First-principles data

When VTaHfSi6 [P2, #3] is calculated with PET-OMAD-S (machine-learned potential), the volume is 14.2 Å³/atom. We ran rVV10 on YLiI4 [C2/m, #12] and found that its volume is 36.7 Å³/atom. We ran HSE06 hybrid DFT on AgScTe2 [P-42_1m, #113] and found that its volume is 26.8 Å³/atom. When NbPd2 [Immm] is calculated with PET-OMat-S (machine-learned potential), the volume is 16.0 Å³/atom. We ran HSE06 hybrid DFT on Sc3MnIn2 [P4/mmm] (remark: doubtful) and found that its volume is 21.8 Å³/atom. We ran r2SCAN+D3(BJ)-ATM on Ta2Y2La3O12 [Cm, #8] and found that its volume is 14.6 Å³/atom. We ran r2SCAN meta-GGA on SnCu2Na2Te4 [C2/m, #12] and found that its volume is 26.9 Å³/atom. When SnCoMnTi [F-43m, #216] is calculated with PET-OMat-S (machine-learned potential), the volume is 14.0 Å³/atom. In the lab, HgO (Pnma) shows a volume of 16.07 Å³/atom (diffraction). We ran rVV10 on montroydite (HgO) [Pnma] and found that its volume is 17.1 Å³/atom. We ran DFT (PBEsol) on ordered Hf0.75Zr0.25H2 [I4/mmm, #139] and found that its volume is 8.6 Å³/atom. When Ag2CdPt [P4mm, #99] is calculated with MACE-MPA-0 (machine-learned potential), the volume is 17.9 Å³/atom. Experiment gives Au (Fm-3m) a volume of 16.88 Å³/atom (293 K, diffraction). When Au [I4/mmm, #139] is calculated with DFT (PBEsol), the volume is 17.2 Å³/atom. We ran SevenNet-l3i5 (machine-learned potential) on NaBSiS4 [I-4, #82] and found that its volume is 20.4 Å³/atom. When Si2CGe [P-4m2] (at 10 GPa) is calculated with r2SCAN+D3(BJ)-ATM, the volume is 13.9 Å³/atom. When In4NAs3 [P3m1, #156] (under an applied pressure of 3 GPa) is calculated with AM05, the volume is 23.9 Å³/atom. When Au2ZnSnTe4 [I-4] is calculated with PET-OMAD-S (machine-learned potential), the volume is 31.0 Å³/atom. When AlGa2ScN4 [Amm2, #38] (ε_[100] = -0.75%, uniaxial) is calculated with r2SCAN meta-GGA, the volume is 11.9 Å³/atom. When GaAlAg2O4 [P-3m1, #164] (1/1 superlattice) is calculated with PET-OMAD-S+D3(BJ) (machine-learned potential), the volume is 11.2 Å³/atom. When V2HfCaO8 [I-4m2, #119] is calculated with r2SCAN meta-GGA, the volume is 12.5 Å³/atom. When AlCuO2 (R-3m) is measured, the volume is 10.04 Å³/atom (diffraction). We ran r2SCAN+D4 on 3R-AlCuO2 and found that its volume is 9.8 Å³/atom. In the lab, unstrained Al2Ti (Cmmm) shows a volume of 16.09 Å³/atom (diffraction). We ran AM05 on Al2Ti [Cmmm, #65] ((100) in-plane biaxial strain of -1%) and found that its volume is 15.3 Å³/atom. We ran PET-OMAD-S (machine-learned potential) on Cu4InLi [F-43m, #216] and found that its volume is 13.6 Å³/atom. When CaRbCsBrI3 [Imm2, #44] is calculated with MACE-MPA-0 (machine-learned potential), the volume is 48.2 Å³/atom. In the lab, SnHgCu2Se4 (I-42m) shows a volume of 24.25 Å³/atom (diffraction). We ran MACE-MPA-0 (machine-learned potential) on stannite SnHgCu2Se4 [I-42m, #121] and found that its volume is 25.5 Å³/atom. When Ga6InSb7 [R3m, #160] is calculated with r2SCAN meta-GGA, the volume is 29.7 Å³/atom. When InCuS2 (I-42d) is measured, the volume is 21.20 Å³/atom (diffraction). We ran DFT (PBEsol) on CuAu-ordered InCuS2 [P-4m2, #115] and found that its volume is 20.8 Å³/atom. When Bi3In3Cd3SeS2 [Cm, #8] is calculated with DFT (PBEsol), the volume is 31.8 Å³/atom. We ran rigid-ion Morse (force field) on Ti2ZrBa3O9 [P-3m1, #164] and found that its volume is 13.4 Å³/atom. When AlGa2InAs4 [I-4, #82] is calculated with r2SCAN meta-GGA, the volume is 24.1 Å³/atom. We ran SOGGA on Hg3NCl3 [Pm] (remark: doubtful) and found that its volume is 24.2 Å³/atom. We ran r2SCAN meta-GGA on Sn2Cs2Br3Cl2I [Amm2, #38] and found that its volume is 39.7 Å³/atom. We ran DFT-LDA on AlPt2MgCd [I-4m2, #119] and found that its volume is 17.3 Å³/atom.